Simulation summary

Compound & Space group & System & observed & Theory & Remark & Result \\
\hline
orthorhombic Au$_2$GeS$_4$Zn & Pmn2$_1$ & - & - & HSE & - & volume 22.6 Å³/atom \\
C10H2I2O2S2 & P21/c & at 6 GPa & - & MS-PBEl & - & hole mass (harmonic mean over directions) 2.142 m_e \\
Nb3Rh & Pm-3n & - & volume = 16.73 Å³/atom (diffraction) & r²SCAN & - & volume 17.0 Å³/atom \\
orthorhombic iron rhodium & Pmma & - & - & GGA-PBEsol & not the ground state; doubtful & density 10.80 g/cm³ \\
tetragonal Ga$_3$NbTi$_4$ & I4/mmm & - & - & MACE-MPA-0 (machine-learned potential) & without LO-TO splitting & highest zone-center phonon frequency 235 cm-1 \\
monoclinic AsGa$_2$InNP & Pm & ordered, space group Pm, 56% unlike pairs & - & r²SCAN & - & energy relative to the Pm order with 67% unlike pairs -0.971 meV/atom \\
tetragonal BGa$_2$InSb$_4$ & P-4m2 & - & - & r²SCAN & - & lattice constant a 4.226 Å; lattice constant c 12.29 Å; density 5.690 g/cm³; mean distance to the nearest neighbour 2.573 Å \\
Co3Al4 & I4/mmm & -0.75% biaxial strain in the (001) plane & - & r²SCAN & - & net magnetic moment 0.51 μB/atom \\